Compound, Symmetry, experiment, Theory, Calculated smallest direct gap [eV]
rhombohedral AlGaO₃ (aluminum gallium oxide), #148, "AlGaO3 (alloy, R-3c): band gap 6.45 eV (film, XPS energy-loss onset)", HSE06, 5.659